First-principles data

* trigonal WRe₃Se₅Te₃ (space group P3m1): DFT-r2SCAN N(E) within ~0.4 eV of E_F 0.418 states/eV per atom, spin polarization near E_F 60.87 %, largest single-site spin moment (m_max) 0.799 μB
* 2H-silver gallium oxide (space group P6₃/mmc), (0001)-plane biaxial strain: -3.6%: DFT-PBE lowest q = 0 optical phonon frequency ν_opt (minus sign if imaginary) 32.20 cm⁻¹
* monoclinic In₂AlGaO₆ (space group Cm), (001)-plane biaxial strain: +0.8%: HSE06@PBE calculated VBM–CBM gap 3.33 eV
* trigonal GeSi₄C₅ (space group P3m1), using the SnSi₄C₅ cell parameters: GFN1-xTB (tight binding) calculated VBM–CBM gap 2.26 eV
* orthorhombic InAl₅P₆ (space group Pmm2), using the InAl₅As₆ cell parameters: PET-MAD-S 1.6 (machine-learned potential) VRH shear modulus G 40.78 GPa, isotropic Young's modulus in the Voigt–Reuss–Hill (VRH) scheme 96.82 GPa, Hill-averaged Poisson ratio 0.187, longitudinal wave speed c_L in a polycrystal 6.460 km/s, polycrystalline shear wave velocity 4.008 km/s, Debye temperature from elastic constants 457.7 K
* hexagonal Mn₆IrAu (space group P-6m2): DFT-PBE average volume per atom 12.1 Å³/atom
* orthorhombic SrGe₆N₈ (space group Imm2): MACE-MPA-0 (machine-learned potential) (remark: without LO-TO splitting) highest phonon wavenumber at q = 0 (without LO–TO splitting) 771 cm⁻¹
* orthorhombic phosphorus (space group Cmce), at a pressure of 2 GPa: PBE+D3(BJ) unit-cell parameter a 3.332 Å, unit-cell parameter b 9.974 Å, density 3.120 g/cc, average nearest-neighbour interatomic distance 2.224 Å [measured: P (A17, Cmce): a = 3.31 Å (293 K, on the paper's own axes); P (black, Cmce) at ambient pressure: density 2.7 g/cm³ (293 K)]
* hexagonal TiWAl (space group P-6m2): DFT-PBE calculated VBM–CBM gap 0.00 eV
* hexagonal YGa₂ (space group P6/mmm): LAK average volume per atom 21.5 Å³/atom [measured: volume 21.05 Å³/atom (diffraction)]
* monoclinic AgCu₄Al₅ (space group C2/m), +3.6% strain applied along the [010] axis: DFT-r2SCAN unit-cell parameter a 12.21 Å, unit-cell parameter b 4.208 Å, unit cell dimension c 6.955 Å, density 5.625 g/cc, average nearest-neighbour interatomic distance 2.477 Å, minimum first-shell distance around Ag 2.631 Å
* trigonal In₂BAs₃ (space group P3m1): DFT-PBE bulk modulus B 58 GPa